DFT results

Q: What does PBE give for Fe3Co [Cmmm, No. 65]?
A: The N(E) within ~0.2 eV of EF is 0.705 states/eV per atom, the avg. Fermi velocity vF is 3.610 10⁵ m/s, the spin polarization near EF is -11.88 % and the maximum atom-resolved spin moment is 2.549 Bohr magnetons.

Task: estimate the PBE+D3(BJ) result for CuBr2 [C2/m].
Answer: N(E) within ~0.2 eV of EF 0.661 states/eV per atom and avg. Fermi velocity vF 3.550 10⁵ m/s

Task: estimate the r2SCAN result for a (010)-oriented surface of Hf2TiCN2 [Imm2, No. 44] (6.8 Å thick).
Answer: N(E) within ~0.2 eV of EF 0.294 states/eV per atom

Q: What does PBEsol give for a (100)-oriented surface of IrRh2Sn [I4/mmm, No. 139] (5.9 Å thick)?
A: The N(E) within ~0.2 eV of EF is 0.898 states/eV per atom.

Measurements on Fe3Pt (Pm-3m) find an ordered moment of 2.7 μB (for Fe).
Q: What does LDA give for L12 Fe3Pt?
A: The N(E) within ~0.2 eV of EF is 1.428 states/eV per atom, the spin polarization near EF is -6.85 % and the maximum atom-resolved spin moment is 2.329 Bohr magnetons.

Task: estimate the PBEsol result for the (0001) surface of hcp Ge [P63/mmc] (12.5 Å film).
Answer: N(E) within ~0.2 eV of EF 0.537 states/eV per atom

Task: estimate the RPBE result for a (100)-oriented surface of orthorhombic platinum silicide [Pnma, No. 62] (8.5 Å thick).
Answer: N(E) within ~0.2 eV of EF 0.351 states/eV per atom

Task: estimate the r²SCAN+rVV10 result for a (110) film of RuNiSi2 (about 8 Å thick, with V for the outermost Ru).
Answer: N(E) within ~0.2 eV of EF 0.378 states/eV per atom, spin polarization near EF -4.79 % and maximum atom-resolved spin moment 1.697 Bohr magnetons

Task: estimate the PW91 result for NiAl3 (nickel trialuminide) [P21/m, No. 11].
Answer: N(E) within ~0.2 eV of EF 0.391 states/eV per atom

Q: What does PBE give for the (10-10) surface of PtCrSb2 [P-3m1] (7.1 Å film)?
A: The N(E) within ~0.2 eV of EF is 0.467 states/eV per atom, the spin polarization near EF is 26.71 % and the maximum atom-resolved spin moment is 3.708 Bohr magnetons.

Q: What does r2SCAN give for a sheet of In2SbBi [P4mm] (1 layer) (remark: doubtful)?
A: The N(E) within ~0.2 eV of EF is 0.304 states/eV per atom.

Task: estimate the PBE result for TiCuAl3 [P3m1, No. 156].
Answer: N(E) within ~0.2 eV of EF 0.592 states/eV per atom

Q: What does PBEsol give for the (001) surface of Pd [Fm-3m] (11.6 Å film)?
A: The N(E) within ~0.2 eV of EF is 2.099 states/eV per atom.

Task: estimate the r2SCAN result for diamond-cubic tin (remark: doubtful).
Answer: N(E) within ~0.2 eV of EF 0.030 states/eV per atom

Task: estimate the LDA result for the (100) surface of RhAuPb4 [I422] (7.1 Å film).
Answer: N(E) within ~0.2 eV of EF 0.522 states/eV per atom

Task: estimate the PBE result for the (11-20) surface of WC-type TaC [P-6m2] (10.6 Å film).
Answer: N(E) within ~0.2 eV of EF 0.594 states/eV per atom